Simulation summary

DFT (r2SCAN) run on CeNiPtGe₂ in P2₁/m finished: net magnetic moment μ = 0.00 Bohr magnetons per atom
hybrid DFT (HSE06) run on RaCaO₂ in Pnma finished: calculated band-gap energy = 4.07 eV
DFT (r2SCAN) run on YU2O7 in I4 finished: formation energy per atom = -3.45 eV/atom
DFT (r2SCAN) run on Sc4Pt3Ga in R3m finished: volume per atom = 17.9 Å^3/atom
DFT (r2SCAN) run on magnesium orthogermanate (Mg₂GeO₄) in I4/mmm finished: volume per atom = 10.3 Å^3/atom; vs experiment: Mg2GeO4 (Fd-3m): volume 10.01 Å³/atom (diffraction)
r2SCANh run on α-PbO2 in Pbcn finished: calculated band-gap energy = 0.22 eV; vs experiment: PbO2 (β, P42/mnm): optical gap 1.7 eV
DFT (r2SCAN) run on fcc Y in Fm-3m, no spin finished: calculated band-gap energy = 0.00 eV; vs experiment: Y (phase not stated): band gap 0 eV (metallic, no gap)
r2SCAN+rVV10 run on CaPdIn₄ in Cmcm finished: degree of elongation of the equilibrium particle shape = 1.03, Wulff shape flatness = 1.01, Wulff area fraction of the main facet family = 33 %, average surface energy γ_avg of the Wulff particle = 0.96 J m-2, formation energy of a 5-nanometer particle = -0.358 eV/atom, ECS sphericity = 0.96
DFT (r2SCAN) run on β-uranium disilicide in P6/mmm finished: G = 63 GPa, tensile modulus = 156 GPa
DFT (r2SCAN) run on MgIn₂Se₂S₂ in R3̄m finished: net magnetic moment μ = 0.00 Bohr magnetons per atom
DFT (r2SCAN) run on (100)-oriented rock-salt chromium nitride surface finished: surface energy = 1.77 J m-2
hybrid DFT (HSE06) run on Ba₃Zr₂S₇ in I4/mmm finished: calculated smallest direct gap = 1.57 eV, bandgap calculated with spin–orbit coupling (SOC) = 1.24 eV; vs experiment: Ba3Zr2S7 (P42/mnm): band gap 1.28 eV (single crystal, 295 K, photoluminescence peak)
DFT (r2SCAN) run on HoNiAl₄ in Cmcm, Hᵢ center (remark: 4f moments left out) finished: single-atom hydrogen binding energy in the host = -0.24 eV, relaxation volume Ω_rel of an interstitial hydrogen atom = 2.2 Å3, total magnetic moment of the cell with one extra H atom relative to the pristine cell = 0.00 μ_B
DFT (LDA) run on TcAl₆ in Cmcm finished: bulk modulus = 118 GPa
DFT (r2SCAN) run on Gd₈Ga₇AlO₂₄ in P1̄ finished: formation energy per atom = -3.02 eV/atom
the study of doping limits (r2SCAN, against HSE06's band edges) run on GaSb(BO₃)₂ in C2 finished: upper limit of the Fermi level under n-type doping, measured down from the CBM = 1.20 eV
a search for hops corrected in HSE06 (with a learned potential, which alone relaxed some or all structures) run on monoclinic Gd₂MoO₆ (remark: here with no correction for the supercell's size) finished: E_m (Cu_i, lowest-barrier path, HSE06) = 1.181 eV
DFT (r2SCAN) run on (114)-oriented Hf₃Sn surface in I4/mmm finished: surface energy = 1.82 J m-2
DFT (r2SCAN) run on LuScSiO₅ in C2/c finished: formation energy per atom = -3.56 eV/atom
DFT (r2SCAN) run on Cu3Au-type MnNi₃ finished: average formation energy E_f for a vacancy set = 2.12 eV
DFT (r2SCAN) run on NaCaAsO₄ in Cmcm finished: net magnetic moment μ = 0.00 Bohr magnetons per atom
DFT (r2SCAN) run on Cu₄Ge in I4/m finished: volume per atom = 12.2 Å^3/atom
DFT (r2SCAN) run on α-molybdenum diboride in P6/mmm finished: G = 172 GPa, tensile modulus = 437 GPa; vs experiment: MoB2 (phase not stated): Young's modulus 569 GPa
r2SCANh run on Mg₄HfTi₅O₁₆ in Cm finished: volume per atom = 11.1 Å^3/atom
HSE06 with spin-orbit coupling run on BaPdTeO₆ in P312 finished: difference between the direct and fundamental band gaps (HSE06+SOC) = 0.00 eV, decrease in the HSE06 bandgap on including SOC = 0.05 eV
an estimate of Ce³⁺'s light (r2SCAN+U ΔSCF and a learned potential's force constants, scaled to measurement) run on La2SiO5 in P21/c finished: estimated photon energy of 5d → 4f emission from trivalent cerium = 3.31 eV
hybrid DFT (HSE06) run on Sr6YGa(BO3)6 in R-3 finished: calculated band-gap energy = 6.53 eV
r2SCAN+rVV10 run on Pb2Sb2Te5 in P-3m1 finished: G = 22 GPa, tensile modulus = 56 GPa
hybrid DFT (HSE06) run on Cu₂ZnSiSe₃S in Pc finished: calculated smallest direct gap = 2.30 eV, calculated density = 4.90 g/cm3, energy relative to competing phases = -4 meV/atom
hybrid DFT (HSE06) run on niobium(V) oxide (Nb₂O₅) in Cmcm finished: calculated band-gap energy = 4.19 eV; vs experiment: Nb2O5 (amorphous): band gap 3.4 eV
r2SCAN+rVV10 run on ScInS₃ in C2/m finished: G = 36 GPa, tensile modulus = 91 GPa
DFT (r2SCAN) run on Ca₂IrSi in R3m finished: net magnetic moment μ = 0.00 Bohr magnetons per atom